MnPr2SrO5 in I4/mcm by PBE+U -> heat of formation -3.1 eV atom⁻¹
InGaS3 in R32 by r2SCAN+D3(BJ)-ATM -> heat of formation -0.8 eV atom⁻¹
zirconium silicate (ZrSiO4) in P4/mmm by MACE-MPA-0 (machine-learned potential) -> heat of formation -2.5 eV atom⁻¹; vs expt.: ZrSiO4 (phase not stated): formation enthalpy -2034.7 kJ/mol, or -3.5147 eV/atom (298 K)
Zr2HfGeO8 in Cm by AM05 -> heat of formation -2.9 eV atom⁻¹
BiScO3 in R3c by SevenNet-0 (machine-learned potential) -> heat of formation -2.4 eV atom⁻¹
Na2Ti3Cl8 in R-3m by DFT (PBE) -> heat of formation -1.5 eV atom⁻¹
HfMoO5 in Pm by DFT (PBEsol) (remark: doubtful: it includes the strain energy of another functional's geometry) -> heat of formation -2.5 eV atom⁻¹
Sr2ZrPbO6 in P4mm by r2SCAN+rVV10 -> heat of formation -2.7 eV atom⁻¹
TaScBa2O6 in P4/mmm by MACE-MPA-0 (machine-learned potential) -> heat of formation -3.3 eV atom⁻¹
SnTiPb2O6 in I4mm by DFT (PBE) (remark: doubtful: it includes the strain energy of another functional's geometry) -> heat of formation -1.8 eV atom⁻¹
AgScO3 in Pm-3m by WC -> heat of formation -0.9 eV atom⁻¹
BaPbSn2O6 in Pmm2 by SevenNet-0 (machine-learned potential) -> heat of formation -1.8 eV atom⁻¹
Ge2ScGaTe5 in P3m1 by DFT (LDA) (remark: doubtful: it includes the strain energy of another functional's geometry) -> heat of formation -0.4 eV atom⁻¹
CuY3S3TeSe in P-6 by PET-OMat-S (machine-learned potential) -> heat of formation -1.3 eV atom⁻¹
NiSc3Si3 in C2/m by DFT (PBE) -> heat of formation -0.9 eV atom⁻¹
lanthanum scandate (LaScO3) in P3m1 by rSCAN (remark: doubtful: it includes the strain energy of another functional's geometry) -> heat of formation -3.6 eV atom⁻¹
LiBiO3 in R-3c by DFT (r2SCAN) -> heat of formation -1.3 eV atom⁻¹
GaPb3PO7 in P63mc by DFT (r2SCAN) (remark: doubtful: it includes the strain energy of another functional's geometry) -> heat of formation -1.7 eV atom⁻¹
AlHo2GdO6 in Cmc21 by PBE+U -> heat of formation -3.9 eV atom⁻¹
Nb2YLaO8 in C2 by DFT (PBEsol) -> heat of formation -3.3 eV atom⁻¹
ZrTi7Si8 in Amm2 by AM05 (remark: doubtful: it includes the strain energy of another functional's geometry) -> heat of formation -0.6 eV atom⁻¹
Nb2HfCN2 in P-3m1 by DFT (PBEsol) -> heat of formation -1.3 eV atom⁻¹
1T-SnSe2 in P-3m1 by DFT (LDA) -> heat of formation -0.3 eV atom⁻¹; vs expt.: formation enthalpy -124.7 kJ/mol, or -0.4308 eV/atom (298 K)
HfCrCN in Cm by MACE-MPA-0 (machine-learned potential) -> heat of formation -0.8 eV atom⁻¹
YTaO4 in Cmmm by LAK -> heat of formation -3.5 eV atom⁻¹; vs expt.: YTaO4 (M' monoclinic, P2/c): formation enthalpy -2067 kJ/mol (powder, 298 K, oxide melt solution calorimetry with literature oxide enthalpies)
Ti2CaBaO6 in Pmm2 by MACE-MPA-0+D3(BJ) (machine-learned potential) -> heat of formation -3.3 eV atom⁻¹
niobium pentachloride (NbCl5) in Cmcm by DFT (PBE) (remark: doubtful: it includes the strain energy of another functional's geometry) -> heat of formation -0.9 eV atom⁻¹; vs expt.: NbCl5 (C2/m): formation enthalpy -797.7 kJ/mol (at 298 K)
MoSeTe in Pm by PET-MAD-S 1.6 (machine-learned potential) (remark: doubtful: it includes the strain energy of another functional's geometry) -> heat of formation -0.4 eV atom⁻¹
MoWTa2P4 in Pmm2 by r2SCAN+rVV10 -> heat of formation -0.8 eV atom⁻¹
Ag3InO2 in Pmma by DFT (PBEsol) (remark: doubtful: it includes the strain energy of another functional's geometry) -> heat of formation -0.2 eV atom⁻¹
In4Se3S in P-6m2 by PET-MAD-S 1.6+D3(BJ) (machine-learned potential) -> heat of formation -0.7 eV atom⁻¹
Al8Cu3Co in C2 by DFT (PBEsol) (remark: doubtful: it includes the strain energy of another functional's geometry) -> heat of formation -0.2 eV atom⁻¹